Simulation summary

When barite-type barium selenate is calculated with r2SCAN, the formation enthalpy is -1.88 eV atom⁻¹. In experiments on it, the formation enthalpy is -1168 kJ/mol (powder, 298 K, precipitation calorimetry). When KScS2(10-14) surface [R-3m] is calculated with r²SCAN+rVV10, the electron affinity (semilocal DFT) is 2.82 eV and the ionization potential (semilocal DFT) is 4.91 eV. We ran r2SCAN on pyrochlore In2Ir2O7(111) surface (remark: on the second side of (111), with the saddle 0.76 eV below the gas) and found that its dissociative adsorption barrier of gas-phase H2O (r2SCAN) is 0.00 eV. When AgCu2PSe4 [I-42m] is calculated with HSE06, the computed minimum direct band gap is 1.40 eV, the computed fundamental gap including spin–orbit effects is 1.36 eV, the density is 5.47 g/cc and the E_hull (compound itself excluded from the hull) is -3 meV/atom. We ran HSE06 on Cs2HgF4 [I4/mmm] and found that its computed Eg is 3.73 eV. When As on O's site in ZrO2 [Pca21] is calculated with r²SCAN, against HSE06's band edges, the defect emission peak energy is 2.42 eV and the classical capture barrier height in the configuration coordinate diagram is 1.81 eV. When Nb4As3(112) surface [Cmcm] is calculated with r2SCAN, the surface energy is 1.67 J/m2. When ScSiTe3 [P-31m] is calculated with r²SCAN+rVV10, the volume is 30.7 Å^3/atom. We ran HSE06 on Y3In2Ga3O12 garnet and found that its computed minimum direct band gap is 4.57 eV, its computed fundamental gap including spin–orbit effects is 4.57 eV, its density is 5.99 g/cc and its E_hull (compound itself excluded from the hull) is -9 meV/atom. As measured, Y3In2Ga3O12 (Ia-3d) has a band gap of 4.96 eV (powder, Cr3+-doped phosphor host). When Ag2CdSiTe4 [I-4] is calculated with derived from HSE06, and from the study of doping limits (r²SCAN, against HSE06's band edges), the energy span from the hole-doping limit to the electron-doping limit is 0.55 eV. When Pd6Zn3In [P21/m] is calculated with r2SCAN, the formation enthalpy is -0.55 eV atom⁻¹. We ran r²SCAN+rVV10 on NbIn31Sn16S16 [P1] (no spin) and found that its volume is 30.2 Å^3/atom. We ran r²SCAN+rVV10 on Ca6Mg2O [Fm-3m] and found that its K0 is 30 GPa. We ran r²SCAN+U+rVV10 on Mn2Sb3O6Br [P2/c] and found that its total magnetic moment per atom is 0.00 μB/atom. When Pb3SiO5 [P21] is calculated with r2SCAN, the optical dielectric constant calculated with r2SCAN is 4.91. We ran HSE06 on Sc2CSe [R-3m] and found that its total magnetic moment per atom is 0.00 μB/atom.